Calculated properties

Compound & Space group & System & measured & Theory & Volume [Å³ per atom] \\
\hline
rubidium chloride & Pm-3m & (110) biaxial strain, ε = +1.2% & unstrained RbCl (Fm-3m): volume = 35.60 Å³/atom (diffraction) & RPBE & 36.7 \\
Mg2SSe & R3m & - & - & PET-OMAD-S (machine-learned potential) & 24.3 \\
Mo-Ir-Co-Ni compound MoIrCoNi & Pmmm & - & - & DFT (PBEsol) & 12.4 \\
Ba2ZrNbO6 (barium zirconium niobium oxide) & P4/mmm & uniaxial [100] strain of -2% & - & DFT (PBE) & 14.4 \\
AgBiO2 (silver bismuth oxide) & Pmc21 & (001) biaxial strain, ε = +2% & - & PBE+D3 & 16.3 \\
HfWTi2O8 (hafnium tungsten titanium oxide) & Pmmm & (001) biaxial strain, ε = +1.6% & - & DFT (PBEsol) & 11.4 \\
Fe-Co-Pt compound Fe4Co3Pt & P4/mmm & (100) biaxial strain, ε = +2% & - & EAM (force field) & 11.6 \\
Ba1 Cr1 Cu1 O5 Y1 & P4mm & - & - & DFT (PBEsol) & 12.4 \\
Nb2MnCoSb2 (niobium manganese cobalt antimonide) & R3m & - & - & DFT (PBE) & 17.8 \\
Li2TaVO6 & R3 & - & - & SevenNet-0 (machine-learned potential) & 10.3 \\
ordered Ga0.2Al0.8As & R3m & (11-20) biaxial strain, ε = +1% & - & DFT (PBEsol) & 23.2 \\
Pb2HfSnO6 (lead hafnium tin oxide) & P4/mmm & at p = 10 GPa & - & DFT (r2SCAN) & 13.1 \\
SnFeGe (tin iron germanide) & Ima2 & alternating spin-up and spin-down (001) planes & - & DFT (PBE) & 16.8 \\
Ga2 In2 S1 Se3 & R3m & (0001) biaxial strain, ε = -1.6% & - & PET-OMAD-S+D3(BJ) (machine-learned potential) & 23.8 \\
Hf1 S1 Se1 & P3m1 & - & - & PBE+D3(BJ) & 22.9 \\
Li2TiWO6 (lithium titanium tungsten oxide) & R3 & uniaxial [0001] strain of -2.25% & - & DFT (PBE) & 10.2 \\
antifluorite lithium selenide & - & - & volume = 18.05 Å³/atom (diffraction) & DFT (r2SCAN) & 17.8 \\
Bi1 Cu2 S4 Sb1 & P21/m & uniaxial [010] strain of +2.4% & - & PET-OMat-S+D3(BJ) (machine-learned potential) & 20.8 \\
B1 Cs1 Ni1 O3 & P212121 & - & - & PBE+U & 15.3 \\
paraelectric LiNbO3 & R-3c & at 10 GPa & LiNbO3 (R-3c) at ambient pressure: volume = 10.29 Å³/atom (diffraction) & DFT (PBE) & 10.2 \\
δ-tungsten carbide & - & - & volume = 10.38 Å³/atom (300 K, diffraction) & CHGNet 0.3.0 (machine-learned potential) & 10.6 \\
TiTa2NbC4 (titanium tantalum niobium carbide) & R3m & (0001) biaxial strain, ε = +1% & - & PET-MAD-S 1.6 (machine-learned potential) & 11.0 \\
BaTaO3 (barium tantalum oxide) & Pm-3m & (001) biaxial strain, ε = -1% & - & DFT (PBEsol) & 13.4 \\
yttrium orthoaluminate & Imma & at p = 9 GPa & YAlO3 (P63/mmc) at ambient pressure: volume = 12.34 Å³/atom (diffraction) & DFT (LDA) & 9.4 \\